{"compound": "cubic zirconium nitride", "space_group": "Fm3̄m", "method": "r²SCAN", "incompressibility [GPa]": 262, "expt.": "bulk modulus 248 GPa"}
{"compound": "orthorhombic titanium disilicide", "space_group": "Fddd", "method": "r²SCAN", "incompressibility [GPa]": 151, "expt.": "bulk modulus 148.9 GPa (single crystal, Hill average of Nakamura's measured elastic constants)"}
{"compound": "hexagonal niobium diboride", "space_group": "P6/mmm", "method": "r²SCAN", "incompressibility [GPa]": 297}
{"compound": "cubic zirconium carbide", "space_group": "Fm3̄m", "method": "r²SCAN", "incompressibility [GPa]": 230, "expt.": "bulk modulus 223 GPa (cubic, 293 K, polycrystal average from single-crystal data)"}
{"compound": "hexagonal pentatitanium trisilicide", "space_group": "P6₃/mcm", "method": "r²SCAN", "incompressibility [GPa]": 148, "expt.": "bulk modulus 140 GPa (single crystal, Hill average of elastic constants measured by resonance)"}
{"compound": "Nb4N3", "space_group": "I4/mmm", "method": "r²SCAN", "incompressibility [GPa]": 299}
{"compound": "hexagonal hafnium diboride", "space_group": "P6/mmm", "method": "r²SCAN", "incompressibility [GPa]": 258, "expt.": "bulk modulus 222 GPa"}
{"compound": "orthorhombic molybdenum mononitride", "space_group": "Pnma", "method": "r²SCAN", "incompressibility [GPa]": 355, "expt.": "MoN (P63mc): bulk modulus 345 GPa (powder, synchrotron X-ray diffraction in a diamond anvil cell)"}